Within DFT-HSE06, Cs2YScSe4 (space group P-3m1) (under biaxial strain of +1.2% in the (11-20) plane) is found to have a calculated band gap of 2.46 eV.
Ta4IrMg3 (space group Pmmm) (in the unit cell of Ta4IrZn3) was studied in DFT-HSE06, where its calculated band gap equals 0.00 eV.
CdSc2CSn (space group P4/mmm) was studied in HSE12s, where its calculated band gap equals 0.00 eV.
C16H11IO (space group P1) (at a pressure of 2 GPa) was studied in r2SCAN+D3(BJ), where its calculated band gap equals 1.98 eV.
Within rev-vdW-DF2, RuInF6 (space group R-3m) (remark: not the ground state; doubtful: the gap is so narrow that the bands may be crossed or inverted) is found to have a calculated band gap of 0.08 eV.
Within DFT-HSE06, Cs4RbAuO2Te (space group P4/mmm) (in the unit cell of Cs4RbAuO2Se) is found to have a calculated band gap of 2.27 eV.
Ag2SnS2Te (space group Cmc21) was studied in DFT-HSE06, where its calculated band gap equals 1.20 eV.
SrHfO3 (strontium hafnate) (space group P63mc) (at a pressure of 15 GPa) was studied in WC, where its calculated band gap equals 2.32 eV. As measured, SrHfO3 (cubic perovskite, Pm-3m) at ambient pressure has a band gap of 6.1 eV.
Within DFT-PBEsol, TaNbC2 (space group P-3m1) (at 8 GPa) is found to have a calculated band gap of 0.00 eV.
Within HSE06+D3, CAuClSe (space group Cmcm) (under biaxial strain of -1% in the (010) plane) is found to have a calculated band gap of 2.94 eV.
V3Mn4Ga (space group R-3m) (in the unit cell of V3Mn4Si) was studied in PBEsol+DMFT, where its calculated band gap equals 0.00 eV.
Ta3W (space group Immm) was studied in HSE12s+SOC, where its calculated band gap equals 0.00 eV.
SrMg2Hg2 (space group I4/mmm) (under biaxial strain of +0.8% in the (100) plane) was studied in DFT-HSE06, where its calculated band gap equals 0.00 eV.
Sn2Cd2Se3Te (space group C2/m) was studied in HSEsol, where its calculated band gap equals 0.00 eV.
TaNi (space group Pnma) was studied in BEEF-vdW, where its calculated band gap equals 0.00 eV.
UAsS (space group I4/mmm) was studied in DFT (LDA), where its calculated band gap equals 0.00 eV. When UAsS (P4/nmm) is measured, the band gap is 0 eV (a metal, no gap).
Rh2Pd2SbAs (space group P4mm) (+2% [110] uniaxial strain) was studied in DFT-HSE06, where its calculated band gap equals 0.00 eV.
Within r2SCANh, wurtzite cadmium telluride (under +3% shear between [0001] and [11-20]) is found to have a calculated band gap of 1.65 eV. As measured, CdTe (P63mc) has a band gap of 1.47 eV (film, UV-Vis absorption).
Within revPBE0, In4PAsSb2 (space group Pmm2) is found to have a calculated band gap of 0.88 eV.
Within M08-HX, LaInCu2Te4 (space group P2/m) is found to have a calculated band gap of 2.65 eV.
InGaO3 (space group Cmc21) was studied in HSE06+D3, where its calculated band gap equals 3.45 eV. Experiment gives InGaO3 (β-Ga2O3 type, C2/m) a band gap of 3.3 eV (approximate).
Within DFT-r2SCAN, Ti2Ir5Mn (space group Amm2) is found to have a calculated band gap of 0.00 eV.
BP (boron phosphide) (space group P63/mmc) (under biaxial strain of -1.5% in the (0001) plane) was studied in r2SCAN+rVV10, where its calculated band gap equals 0.77 eV. In experiments on unstrained BP (F-43m), the band gap is 2.0 eV (300 K).
MnIn2SnO6 (space group R3) (under biaxial strain of +1.5% in the (10-10) plane) was studied in DFT-HSE06, where its calculated band gap equals 1.38 eV.